Computed values

When an Ag dopant on a Ta site in Pd$_2$Ta in Immm (1 in 9) is calculated with DFT-r2SCAN, the lattice constant a is 2.898 Å, the lattice parameter b is 3.802 Å, the cell parameter along the c axis is 8.468 Å, the mean dopant–neighbour distance over the 12 closest atoms is 2.813 Å and the volume change per atom is 0.104 %.

When a Mn dopant on a Cr site in Cr$_3$Zr$_2$Si in P6$_3$/mmc (1 in 18) is calculated with DFT (LDA), the density of states within about 0.4 eV of the Fermi energy is 0.883 states/eV per atom.

When a Pt dopant on a Pd site in ZnAgPdCa in R3m (1 in 8) is calculated with r2SCAN+SOC, the density of states within about 0.4 eV of the Fermi energy is 0.376 states/eV per atom.

We ran r2SCAN+rVV10 on the (010) surface of Ca2MnBiO6 in C2/m (5.6 Å film) (remark: not the ground state) and found that its net spin moment is 0.20 μ_B/atom.

We ran optPBE-vdW on a Ni dopant on a Cu site in CuRh$_3$Y$_2$ in R$\bar{3}$m (1 in 4) and found that its density of states within about 0.4 eV of the Fermi energy is 0.751 states/eV per atom.

When Sc4PSe2S in P2/m is calculated with HISS, the density of states within about 0.4 eV of the Fermi energy is 0.347 states/eV per atom.

We ran DFT-PBEsol on Hf5Fe4Al in P4/mmm and found that its enthalpy of formation is -0.33 eV atom⁻¹.

We ran r2SCAN+rVV10 on a Pt dopant on a Ni site in a sheet of nickel disulfide (1 in 8) and found that its electron affinity (EA) is 4.42 eV.

When a (100)-oriented film of ordered Cd$_{0.5}$Hg$_{0.5}$S (about 10 Å thick ({110} on the underlying cubic axes), with Se for the outermost S) is calculated with DFT-HSE06, the VBM depth below vacuum is 6.01 eV.

When a Ga$_4$N$_3$As(010) slab in Cm (8.4 Å film) is calculated with r2SCAN+SOC (remark: doubtful: it includes the strain energy of another functional's geometry), the E$_{surf}$ is 0.60 J/m².

We ran DFT-HSE06 on As substituting for Si in stishovite (SiO2) in P42/mnm (1 in 8) (remark: doubtful: a missing or small moment may come from starting with too little spin, or none) and found that its theoretical widest band gap in the vicinity of the Fermi level is 3.183 eV, its theoretical energy gap between occupied and unoccupied states is 0.000 eV, its total magnetization of the cell is 0.000 μ_B and its max. atomic spin moment m$_s$ is 0.000 μ_B. In experiments on undoped SiO2 (P42/mnm), the optical gap is 8.75 eV (single crystal, 290 K, optical absorption threshold).

We ran HISS on Si substituting for C in a sheet of Nb2CSe2 (1 in 9) (remark: doubtful: the cells may differ in a second way, such as a distortion that only some of them made, so their differences needn't come from the stated change) and found that its work function φ is 5.34 eV.

When the (110) surface of TiPtAu in P4/nmm (9.5 Å film) is calculated with r2SCAN+rVV10 (remark: doubtful), the density of states within about 0.2 eV of the Fermi energy is 0.562 states/eV per atom.

When a CuPd$_6$As(100) slab in I4/mmm (10.1 Å film) is calculated with DFT-r2SCAN, the density of states within about 0.2 eV of the Fermi energy is 0.670 states/eV per atom.

We ran N12-SX on the (11-20) surface of LaTlSSe in R3m (10.7 Å film) and found that its electron affinity (EA) is 2.17 eV.

When Li substituting for Pd (next to 3 In and 9 Pd) in Pd2CuIn in P3m1 (5.56% Li) is calculated with DFT-r2SCAN, the lattice constant a is 2.938 Å, the cell parameter along the c axis is 8.508 Å, the mean dopant–neighbour distance over the 12 closest atoms is 2.877 Å and the volume change per atom is 0.083 %.

When VTiNb$_2$S$_6$O$_2$ in C2/m is calculated with AM05 (remark: doubtful: it includes the strain energy of another functional's geometry), the enthalpy of formation is -1.31 eV atom⁻¹.

When the (010) surface of LaHS2 in P21/m (13.2 Å film) is calculated with SevenNet-l3i5 (machine-learned potential), the E$_{surf}$ is 0.44 J/m².

We ran DFT-PBEsol on a P dopant on an O site (next to 2 Bi) in MoBi$_6$O$_{12}$ in R$\bar{3}$ (1 in 24) and found that its total magnetization of the cell is 1 μ_B and its max. atomic spin moment m$_s$ is 0.409 μ_B.

We ran DFT-PBEsol on a vanadium dopant on a Ta site in WTaGe in P31m (1 in 9) and found that its density of states within about 0.4 eV of the Fermi energy is 0.435 states/eV per atom.

When Cu$_3$Co$_2$Pt in Pm is calculated with DFT-r2SCAN, the density of states within about 0.4 eV of the Fermi energy is 0.602 states/eV per atom, the degree of spin polarisation around E$_F$ is -46.97 % and the max. atomic spin moment m$_s$ is 1.980 μ_B.

When an As dopant on a C site (site 1 of 6) in WNb$_2$Si$_3$C$_6$ in P3m1 (1 in 24) is calculated with DFT-PBEsol, the substitutional energy is 1.92 eV.

We ran WC on a Ti$_2$In$_2$O$_7$(110) slab in C2/m (10.4 Å film) and found that its electron affinity (EA) is 4.11 eV.

When a TaTiO$_4$(001) slab in P2$_1$/c (10.1 Å film) is calculated with MACE-MPA-0 (machine-learned potential), the E$_{surf}$ is 0.80 J/m².